DFT results

DFT-r2SCAN gives trigonal SrMn2Te3 (space group P-3m1) (remark: not the ground state) a net magnetic moment of 1.7 μB/atom.
rSCAN gives orthorhombic InGa3PSb3 (space group Amm2) (remark: doubtful) an extinction coefficient at 589 nm of 1.166.
r2SCAN+D3(BJ) gives trigonal Hf2SnSSe5 (space group P3m1) (-1% biaxial strain in the (0001) plane) a mean electron effective mass of 0.42 m_e.
optB86b-vdW+SOC predicts that tetragonal NpOs2Si2 (space group I4/mmm) has a net magnetic moment of 0.5 μB/atom.
SevenNet-l3i5 (machine-learned potential) gives tetragonal Sr2TiPt4Ga3 (space group P-4m2) a lowest optical phonon at the zone centre (negative if imaginary) of 42.10 cm⁻¹.
HSE06+D3(BJ) predicts that C24H28N2O4 (space group C2/c) (at 3 GPa) has a mean electron effective mass of 1.25 m_e.
DD-RSH-CAM gives monoclinic C4H2N4S4 (space group C2/c) (at 6 GPa) a theoretical band gap of 5.1 eV.
DFT-HSE06 predicts that tetragonal Hf2CoIn (space group P4/mmm) (spins alternating (110) planes) has a density of states within about 0.4 eV of the Fermi level of 0.633 states/eV per atom and a largest spin moment on one atom of 1.706 μB.
DFT-r2SCAN gives hexagonal chromium disilicide (+2% uniaxial strain along [11-20]) a volume of 12 Å³/atom. Experimentally, unstrained CrSi2 (P6422) has a volume of 12.02 Å³/atom (diffraction).
DFT-HSE06 gives Ti3Mo4 (space group I4/mmm) (at 2.5 GPa) a theoretical band gap of 0.0 eV.
DFT-HSE06 predicts that Pd7Sn3 (space group C2/m) (+3% biaxial strain in the (001) plane) has a volume of 17 Å³/atom.
MACE-MPA-0 (machine-learned potential) gives ScGaAl2O6 (space group P-3m1) an elastic constant C44 of 127.9 GPa, a Poisson's ratio (Hill average) of 0.285, a longitudinal speed of sound in a polycrystal of 8.677 km/s, a transverse speed of sound in a polycrystal of 4.758 km/s and an elastic Debye temperature of 726.8 K.
DFT-PBEsol predicts that TiWPt2Al4 (space group Pmm2) has a volume of 15 Å³/atom.
MS1 predicts that cubic TiAgCuAl (space group F-43m) has a formation energy of -0.2 eV/atom.
DFT-PBEsol predicts that cubic FeNiSn (space group F-43m) has a density of 8.109 g/cm³, a mean distance to the nearest neighbour of 2.494 Å, a lattice constant a of 5.760 Å and a mean distance from the Fe site to its 4 nearest neighbours of 2.494 Å.
r2SCAN+rVV10 predicts that trigonal SnZrMoSe6 (space group P3m1) has a density of 5.990 g/cm³, a mean distance to the nearest neighbour of 2.647 Å, a lattice constant a of 3.677 Å, a lattice constant c of 18.46 Å and a mean distance from the Sn site to its 6 nearest neighbours of 2.673 Å.
DFT-PBEsol predicts that monoclinic Ca2Hf2ZrO8 (space group C2/m) has a mean electron effective mass of 0.97 m_e.
r2SCAN+D3(BJ) gives triclinic C4H10N4O2 (space group P-1) (remark: doubtful: the cell isn't fully relaxed) a mean electron effective mass of 1.18 m_e.
DFT-r2SCAN gives Pd3Te8 (space group R-3) (+1.6% uniaxial strain along [0001]) a lattice constant a of 9.447 Å, a lattice constant c of 10.98 Å, a density of 7.866 g/cm³, a mean distance to the nearest neighbour of 2.689 Å, a shortest distance from Te to its first shell of neighbours of 2.674 Å and a longest distance from Te to its first shell of neighbours of 3.212 Å.
r2SCAN+D3(BJ) predicts that monoclinic C34H16 (space group P21/c) (-2.25% biaxial strain in the (001) plane, other dimensions held) has a theoretical band gap of 1.4 eV.
DFT-PBEsol predicts that orthorhombic HfCoGe (space group Pnma) (+3% biaxial strain in the (010) plane) has a volume of 15 Å³/atom.
SOGGA gives monoclinic Mn2Fe2PtNi3 (space group C2/m) a theoretical band gap of 0.0 eV.
Stillinger-Weber (force field) predicts that rhombohedral Zn5HgSSe5 (space group R3) has an elastic constant C44 of 26.79 GPa, a Poisson's ratio (Hill average) of 0.324, a longitudinal speed of sound in a polycrystal of 4.416 km/s, a transverse speed of sound in a polycrystal of 2.254 km/s and an elastic Debye temperature of 264.2 K.
DFT-r2SCAN predicts that monoclinic Nb2PtNi (space group P21/m) (remark: doubtful) has a density of states within about 0.2 eV of the Fermi level of 0.882 states/eV per atom.